We ran HSE06 on B1 CdO and found that its volume is 13.2 Å³ per atom. Experiment gives CdO (Fm-3m) a volume of 12.94 Å³/atom (diffraction). We ran MACE-MPA-0 (machine-learned potential) on MgErIr₄ in F4̄3m, No. 216 and found that its volume is 17.1 Å³ per atom. We ran PET-OMat-S (machine-learned potential) on TiNbCo₂Cu in Cmmm, No. 65 and found that its energy relative to the Pmc21 order is 2.381 meV/atom. When FeCoAl in I4mm, No. 107 is calculated with r2SCAN (remark: doubtful; without LO-TO splitting), the highest zone-center phonon is 351 cm⁻¹.